First-principles data

crystal  symmetry  case  theory  remark  atomic volume [Å³ per atom]  measured
CaO6SnSrZr  P4/mmm, tetragonal  -  rigid-ion Morse (force field)  -  13.7  -
IrO4W  Cmmm, orthorhombic  -0.8% uniaxial deformation along [010]  PET-OMat-S (machine-learned potential)  doubtful: it relaxed to a cell whose proportions differ from the given one's by over 8%  11.5  -
Cu3In5Sn3Sb  Amm2  +1.6% uniaxial strain along [010]  PBEsol  -  23.3  -
O9Pb3SiTi2  P4/mmm, tetragonal  external pressure of 7.5 GPa  PBEsol  -  11.1  -
Cu2CdZnO4  Pm  -  PBEsol  -  12.5  -
Se8Sn3Zr  P-3m1, trigonal  -  LDA  -  24.5  -
PtSe8Sn3  P-3m1, trigonal  biaxial ε∥ = -1%, (0001) plane  rev-vdW-DF2  -  24.5  -
MgSi8Ti11  P4/m, tetragonal  biaxial ε∥ = -1.6%, (001) plane  PET-MAD-S 1.6 (machine-learned potential)  -  15.1  -
Nb3Se7TeW  P3m1, trigonal  -  PBE+D3(BJ)  -  21.4  -
ordered Si0.5Sn0.5  Pmm2, orthorhombic  -  GFN1-xTB (tight binding)  -  26.4  -
Cs2BiSbO4  C2  C2 order with 33% unlike pairs  MACE-MPA-0+D3(BJ) (machine-learned potential)  -  23.7  -
MoNa2O6Ti  Pmm2, orthorhombic  -  PET-OMat-S (machine-learned potential)  -  12.2  -
O4ScTa  Cmmm, orthorhombic  -  PBEsol  -  11.8  -
ordered Ge0.75Sn0.25  R3m, rhombohedral  -1.5% uniaxial deformation along [11-20]  GFN1-xTB (tight binding)  -  26.0  -
CrSb5Zr10  I422, tetragonal  -1% uniaxial deformation along [110]  PET-OMAD-S (machine-learned potential)  -  20.9  -
Heusler AlRu2Ta  -  -  MS2  -  14.4  -
NbO10SbTa2  Pm, monoclinic  -  PET-OMAD-S (machine-learned potential)  -  13.8  -
CdLuSn  F-43m, cubic  -  optB88-vdW  -  27.1  -
MnS2Zn  P3m1, trigonal  -  MACE-MPA-0 (machine-learned potential)  -  21.2  -
S2Zr  P63/mmc, hexagonal  -  PBE+D3(BJ)  -  21.6  -
LuGaSn  Imma  -  MACE-MPA-0 (machine-learned potential)  -  23.6  -
C6FeMn2Tm4  C2/m, monoclinic  -  PBE  -  13.9  -
cubic O3SnTi  Pm-3m, cubic  -  PET-OMAD-S (machine-learned potential)  -  11.8  -
BiSbSe3  R3m  R3m order with 50% unlike pairs  PBE+D3(BJ)  -  27.2  -
Ca2O4Si  P21/c, monoclinic  -  PBE+D3(BJ)  -  13.6  volume = 12.37 Å³/atom (diffraction)
AlGa2P3  C222, orthorhombic  biaxial ε∥ = -3%, (010) plane  GFN1-xTB (tight binding)  -  21.4  -
EuSc2PtSi3  Pnma  -  PBE+U  -  19.0  -
AgClNiP  R3m, rhombohedral  -  PET-OMat-S (machine-learned potential)  -  17.4  -
As2LiMnSr  I-4m2, tetragonal  -  PET-OMat-S (machine-learned potential)  -  21.0  -
ordered Zr0.25Ti0.75Se2  Cmmm, orthorhombic  -  PBE  -  24.0  -
STe2V2  P-6m2, hexagonal  -  PET-OMat-S (machine-learned potential)  -  22.9  -
SnPb2Se2Te  Immm  -  PBE  -  30.8  -